With r²SCAN, we obtain for the lithium manganese nitride Li2Mn4N3 [P21/c] a bulk modulus B of 98 GPa.
With r²SCAN, we obtain for the Pr-Ir-Zn compound PrIr2Zn9 [I41/amd] (remark: 4f levels left out) a calculated bandgap energy of 0.00 eV.
Calculations on CuGeAsS [Pmn21] with HSE06 yield a net magnetization of 0.00 Bohr magnetons per atom.
Calculations on LaB3O6 [C2/c] with DD-RSH-CAM with spin-orbit coupling yield an offset of the lowest direct gap above the band gap calculated with DD-RSH-CAM of 0.01 eV.
Experiment gives the (110) surface of ZnS (F-43m) an ionisation energy of 7.5 eV ((110) face, photoemission). Calculations on zinc blende ZnS (110) [F-43m] with r2SCAN+rVV10 yield an ionisation energy of 6.32 eV.
Calculations on the Fe-Pt-Al compound Fe3Pt4Al [Pmmm] with r²SCAN yield a V/N of 14.0 Å3/atom.
Calculations on Sb on Si's site in 4H-SiC [P63mc] with a hydrogen-like model (on r2SCAN's band mass) (remark: a hydrogen-like estimate) yield a donor level below the CBM of 0.05 eV and an ionisation energy of the defect's deepest level with respect to the closer band edge of 0.05 eV.
Measurements on La2MgTiO6 (P21/c) find a static permittivity of 27.6 (complex perovskite, at microwave frequency). Calculations on double perovskite La2MgTiO6 with r2SCAN+U yield a static k value of 31.0.
With r2SCAN+rVV10, we obtain for Cu2CdSnTeSe3 [Cm] a density of 5.88 g/cm³, a decomposition energy ΔE_d (compound minus competing phases) of 21 meV/atom, a crystal binding energy relative to isolated atoms of 3.34 eV/atom and a total DOS at the Fermi energy of 0.00 per eV per atom.
Calculations on the silver magnesium indium sulfide AgMg2InS4 [Pmn21] with the study of doping limits (r2SCAN+rVV10, against HSE06's band edges) yield a p-type doping limit relative to the valence band maximum of 1.09 eV, an n-type dopability limit below the conduction-band minimum (CBM) of 0.87 eV and a larger of the doping-limit offsets E_C − E_lim(n) and E_lim(p) − E_V of 1.09 eV.
With HSEsol, we obtain for Zn8Ge8Sb15O [C2] a density of 5.77 g/cm³ and a decomposition energy ΔE_d (compound minus competing phases) of 112 meV/atom.
Calculations on the V-Al-Sn compound V6AlSn [Pm-3] (non-spin-polarized) with r²SCAN yield a density of 6.52 g/cm³, a crystal binding energy relative to isolated atoms of 4.48 eV/atom and a total DOS at the Fermi energy of 1.991 per eV per atom.
Calculations on the nickel germanide Ni7Ge4 [Imm2] with r²SCAN (remark: another defect is cheaper) yield a ΔE for the lowest-energy site swap of two unlike atoms of 1.41 eV.
With HSE06, we obtain for Cu3SbTe3 [R-3] a calculated bandgap energy of 0.71 eV.
With r²SCAN, we obtain for the strontium yttrium oxide Sr2Y2O5 [Cmcm] an average surface energy of the equilibrium crystal shape of 1.02 J m-2, a Wulff area fraction of the main facet family of 45 %, an equilibrium morphology flatness of 1.06, an elongation of the Wulff shape of 1.098, an ECS sphericity of 0.90 and a formation energy at a particle size of 5 nm of -3.308 eV/atom.
With r²SCAN, we obtain for the (103) surface of GdNi2Sn2 [P4/nmm] a work function of 4.16 eV.
Calculations on a (121) slab of Mg-Hg compound Mg4Hg [I4/m] with r²SCAN yield a surface energy of 0.55 J m-2.
Calculations on Y3U2O10 [C2/m] with PBEsol+U, on the structure from r2SCAN, of the electrons alone, at long wavelengths yield a birefringence of 0.111 and an optical index n of 2.433.
Calculations on hydrogen at an interstitial site (H_i) in hcp Fe [P63/mmc] with r²SCAN yield a binding energy of a single interstitial H atom of 0.79 eV, a ΔV_rel(H_i) of 1.4 Å3 and a change in the cell's net magnetic moment due to a single hydrogen interstitial of -0.51 Bohr magnetons.
Calculations on the lanthanum aluminum sulfide La2AlS [Cmcm] with r²SCAN yield a V/N of 27.8 Å3/atom.
With r²SCAN, we obtain for LaIrCu [Pnma] a mean energy for a set of vacant lattice sites of 1.51 eV.
Calculations on a (0001) slab of scandium gold silicide ScAuSi [P-6m2] with r2SCAN+rVV10 yield a surface energy of 1.63 J m-2.
Calculations on the neutral nitrogen vacancy (V_N) in scandium hafnium tantalum nitride Sc3HfTa2N6 [Cmcm] with r²SCAN yield a vacancy-induced change in total magnetic moment of 0.00 Bohr magnetons.
Calculations on a (115) slab of Hf-Pt compound HfPt4 [P4/mmm] with the study of adsorption in HSE06 (starting from r2SCAN's structures) yield a DFT-HSE06 adsorption energy of atomic hydrogen of -0.89 eV, a DFT-HSE06 adsorption energy of atomic sulfur of -2.03 eV and an E_ads(H) − E_ads(S) (HSE06) of 1.14 eV.